{"compound": "InGa3Al2P6", "space_group": "Pmm2, no. 25", "method": "r2SCAN+rVV10", "remark": "doubtful: it includes the strain energy of another functional's geometry", "formation energy [eV/atom]": -0.54}
{"compound": "HfTa2TiN2", "space_group": "Pm, no. 6", "method": "optB88-vdW", "volume [Å³/atom]": 13.5}
{"compound": "ZrPt2S6", "space_group": "C2/m, no. 12", "method": "rVV10", "formation energy [eV/atom]": -0.82}
{"compound": "ZrTiFe2", "space_group": "P4/mmm", "method": "HSE06", "remark": "doubtful", "mean Fermi velocity [10⁵ m/s]": 5.706}
{"compound": "InTe", "space_group": "R-3m", "method": "LDA (VWN)", "remark": "doubtful: the gap is so narrow that the bands may be crossed or inverted", "calculated band gap [eV]": 0.10, "observed": "InTe (I4/mcm): band gap 0.22 eV (polycrystal, optical absorption)"}
{"compound": "Sc2PO", "space_group": "R-3m, no. 166", "method": "MACE-MPA-0 (machine-learned potential)", "elastic constant C44 [GPa]": 73.21, "Poisson's ratio (Hill average)": 0.303, "longitudinal speed of sound in a polycrystal [km/s]": 6.479, "transverse speed of sound in a polycrystal [km/s]": 3.443, "elastic Debye temperature [K]": 466.1}
{"compound": "LiLa2CuO2Se2", "space_group": "P-4m2", "system": "on the lattice of LiLa2CuO2S2", "method": "r²SCAN", "calculated smallest direct gap [eV]": 2.307}
{"compound": "SrLaNaSSe2", "space_group": "Cmcm, no. 63", "method": "SOGGA", "calculated band gap [eV]": 1.69}
{"compound": "MoC", "space_group": "Cmcm", "system": "at 8 GPa", "method": "LDA (VWN)", "calculated band gap [eV]": 0.00, "observed": "MoC (phase not stated) at ambient pressure: band gap 0 eV (a metal, no gap)"}
{"compound": "InGaAl2Sb4", "space_group": "I-4, no. 82", "method": "HSE06", "bulk modulus [GPa]": 52}
{"compound": "MgAg2SiTe4", "space_group": "I-42m, no. 121", "method": "MACE-MPA-0 (machine-learned potential)", "bulk modulus [GPa]": 37}
{"compound": "Cu2CoCrO4", "space_group": "C2/m, no. 12", "system": "-1.2% biaxial strain parallel to (001)", "method": "PBEsol", "longest distance from O to its first shell of neighbours [Å]": 1.960, "strain normal to the (001) plane [%]": 0.713}